Crystal & Symmetry & Method & E_f [eV per atom] & experimental value \\
\hline
TiReSi4 & P4/mmm & r2SCAN meta-GGA & -0.38 & - \\
V3HfOF17 & Pc, No. 7 & r2SCAN+U+rVV10 & -3.00 & - \\
bismuth molybdenum oxide Bi2MoO6 & Pca21, No. 29 & r2SCAN meta-GGA & -1.75 & - \\
palladium fluoride PdF2 & Pbcn, No. 60 & HSE06 hybrid DFT & -1.38 & PdF2 (P42/mnm): formation enthalpy = -495 kJ/mol (at 298 K, by solution calorimetry) \\
niobium rhodium selenide NbRh5Se & P4/mmm, No. 123 & r2SCAN meta-GGA & -0.45 & - \\
GaZn8LiSe2S8 & P21, No. 4 & r2SCAN meta-GGA & -0.98 & - \\
Al12Ba7NaKO24Te & R3m, No. 160 & r2SCAN meta-GGA & -3.12 & - \\
Zn14Cd7Mg13SiSe35 & P1, No. 1 & HSEsol & -0.98 & - \\